First-principles data

## SnSi3O8 in P3, +3% biaxial strain in the (0001) plane
PET-OMAD-S (machine-learned potential) results
V/N: 18.5 Å³ per atom

## In2PCl in P-6m2
GGA-PBE results
remark: doubtful: it includes the strain energy of another functional's geometry
E_form: -0.28 eV per atom

## InScYN3 in P3m1, -1.6% (11-20) biaxial strain
GGA-PBE results
computed bandgap energy: 1.15 eV

## NiPtSi2 in Pmn2_1, +4.5% (010) biaxial strain
GGA-PBEsol results
V/N: 14.1 Å³ per atom

## Mo2WTaSe8 in Pmm2, +1.5% (010) biaxial strain
GFN1-xTB (tight binding) results
computed bandgap energy: 0.00 eV

## aluminum orthoniobate in P-4m2
PET-MAD-S 1.6 (machine-learned potential) results
V/N: 9.9 Å³ per atom

## In4PAs3 in R3m, -1.2% [11-20] uniaxial strain
r²SCAN results
computed direct gap Eg,dir: 0.221 eV

## SnHf3C2 in P-3m1
GGA-PBEsol results
E_form: 0.16 eV per atom

## CoPd in R-3m, at 4.5 GPa
GGA-PBEsol results
dilatation ΔV/V: -1.981 %

## Cu2MnTiS4 in I-42m
GGA-PBEsol results
remark: not the ground state; doubtful
average electron effective mass: 0.77 m0

## TlPd5Se in P4/mmm
MACE-MPA-0 (machine-learned potential) results
lowest zone-center optical phonon frequency (negative if imaginary): 67.70 cm^-1

## BaB2S4 in Cc
PBEsol+D3 results
hole effective mass mh* harmonically averaged over directions: 1.251 m0

## Hf2LaRbO6 in P4/mmm
GGA-PBE results
E_form: -3.28 eV per atom

## PbZrSi3Ge5 in P1
MS2 results
average DOS within approximately ±0.2 eV of the Fermi level: 0.384 states/eV per atom

## AlRuLa2O6 in P4/mmm, at 4.5 GPa
r2SCAN+rVV10 results
net spin moment: 0.10 μ_B/atom

## Nb2Sn2Pb4O13 in Imm2
MACE-MPA-0 (machine-learned potential) results
V/N: 15.0 Å³ per atom

## Mn5C2 in C2/c, +3% biaxial strain in the (001) plane
r²SCAN results
average DOS within approximately ±0.4 eV of the Fermi level: 1.103 states/eV per atom

## TiSi3C4 in P-4m2
GFN1-xTB (tight binding) results
V/N: 11.3 Å³ per atom

## 4H-carborundum
PW91 results
computed direct gap Eg,dir: 3.369 eV
experimental value: SiC (3C, F-43m): smallest direct gap 6.0 eV (298 K)

## ZrTi3MoN5 in R3m, -1.6% biaxial strain in the (0001) plane
GGA-PBEsol results
unit cell dimension a: 2.974 angstrom
c lattice constant: 38.04 angstrom
ρ: 6.851 g/cc
average nearest-neighbor distance ⟨dNN⟩: 2.115 angstrom
shortest Zr nearest-neighbour distance: 2.217 angstrom
maximum distance from Zr to its first-shell neighbors: 2.239 angstrom

## ZnMgSe2 in P6_3mc, +1.2% (0001) biaxial strain
LDA results
computed direct gap Eg,dir: 1.473 eV

## CdZnHg3SeTe4 in Cm, +2.4% biaxial strain parallel to (010), zero out-of-plane strain
GGA-PBE results
strain-induced change in total energy: 9.588 meV per atom
half-trace of the in-plane stress tensor (compression negative): 1.854 GPa

## Mg2CaLi in P4/mmm, +3.6% biaxial strain parallel to (001), zero out-of-plane strain
GGA-PBEsol results
lowest zone-center optical phonon frequency (negative if imaginary): 145.9 cm^-1

## WHf2SiC4 in P3m1, at 4 GPa
r²SCAN results
dilatation ΔV/V: -2.036 %

## wurtzite zinc monoselenide in P6_3mc, +1.5% (0001) biaxial strain
GGA-PBEsol results
strain perpendicular to the (0001) plane: -0.905 %

## PbTiSr2O6 in Amm2, at 6 GPa
GGA-PBE results
computed direct gap Eg,dir: 1.913 eV

## Fe5B2Si in I4/mcm, -2.4% biaxial strain parallel to (001), zero out-of-plane strain
GGA-PBE results
average nearest-neighbor distance ⟨dNN⟩: 2.073 angstrom
shortest Si nearest-neighbour distance: 2.315 angstrom
maximum distance from Si to its first-shell neighbors: 2.575 angstrom

## BaZn2CTe in P3m1, on the lattice of BaCd2CTe
GGA-PBE results
average nearest-neighbor distance ⟨dNN⟩: 2.518 angstrom
mean first-shell distance at the Zn site: 2.454 angstrom

## wurtzite AlAs in P63mc, -1.2% uniaxial strain along [11-20]
PET-MAD-S 1.6 (machine-learned potential) results
V/N: 22.8 Å³ per atom
experimental value: unstrained AlAs (F-43m): volume 22.67 Å³/atom (diffraction)

## Ti2GeSi3 in Amm2
GGA-PBEsol results
computed bandgap energy: 0.00 eV

## zircon-type scandium(III) phosphate in I4_1/amd, +0.75% [110] uniaxial strain
r²SCAN results
computed bandgap energy: 5.29 eV
experimental value: unstrained ScPO4 (I41/amd): optical gap 7.0 eV (single crystal, excitonic)

## CrTaN2 in P4/mmm
LDA results
net spin moment: 0.58 μ_B/atom